DFT-PBEsol run on MgZnSiO4 (space group I212121), Ga on the Zn site (Ga_{Zn}), 1 in every 4 substituted finished: a = 6.518 Å, lattice parameter b = 6.889 Å, c = 7.173 Å, average bond length at the dopant site (4 nearest neighbors) = 1.956 Å, change in average atomic volume = 1.509 %
PBE+D3(BJ) run on WMoS2Te2 (space group Pm) finished: a = 6.254 Å, lattice parameter b = 3.194 Å, c = 13.00 Å, theoretical density = 7.780 g/cm3, average nearest-neighbour interatomic distance = 2.527 Å, conventional unit-cell parameter β = 100.1 degrees
DFT-r2SCAN run on LiCa3MgB3N6 (space group R-3m) finished: a = 10.02 Å, c = 5.790 Å
DFT-r2SCAN run on Ti3Cu2Al2 (space group I4mm), Pt on the Cu site (Pt_{Cu}) (site 2 of 2), with 10% platinum finished: a = 2.876 Å, c = 25.19 Å, average bond length at the dopant site (12 nearest neighbors) = 2.735 Å, change in average atomic volume = 0.650 %
DFT-PBE run on Co4NiSi10 (space group P-1), Ir on the Co site (Ir_{Co}) (site 2 of 2), 1 in every 8 substituted finished: a = 3.815 Å, lattice parameter b = 6.611 Å, c = 8.573 Å, average bond length at the dopant site (8 nearest neighbors) = 2.446 Å, change in average atomic volume = 2.116 %
DFT-PBE run on YInAlN3 (space group P3m1) finished: a = 3.263 Å, c = 7.866 Å
DFT-PBEsol run on Mn2ZnAl (space group P4/mmm) finished: a = 2.711 Å, c = 6.947 Å, theoretical density = 6.579 g/cm3, average nearest-neighbour interatomic distance = 2.587 Å, shortest interatomic distance = 2.587 Å
DFT-r2SCAN run on Th2Ga (space group I4/mcm) finished: a = 7.539 Å, c = 5.852 Å, theoretical density = 10.66 g/cm3, average nearest-neighbour interatomic distance = 3.104 Å, shortest interatomic distance = 2.926 Å; vs lab value: a = 7.481, c = 5.95 Å (diffraction)
DFT-PBEsol run on TiSiO4 (space group C2), Ta on the Ti site (Ta_{Ti}), 1 in every 6 substituted finished: a = 9.198 Å, lattice parameter b = 5.176 Å, c = 9.201 Å, average bond length at the dopant site (4 nearest neighbors) = 1.847 Å, change in average atomic volume = 0.652 %
DFT-PBEsol run on CsTlClI (space group P4mm) finished: a = 4.838 Å, c = 7.569 Å, theoretical density = 4.684 g/cm3, average nearest-neighbour interatomic distance = 3.182 Å, shortest interatomic distance = 2.916 Å
DFT-PBEsol run on MnFe2Ni9 (space group P4/mmm) finished: a = 3.496 Å, c = 10.49 Å
DFT-PBEsol run on SiGe (space group I-4m2), S on the Ge site (S_{Ge}) (next to 2 Ge and 2 Si), doped at 1 in 15, biaxially strained by -0.8% in the (001) plane finished: a = 3.891 Å, c = 16.86 Å, average bond length at the dopant site (4 nearest neighbors) = 2.472 Å, change in average atomic volume = 0.368 %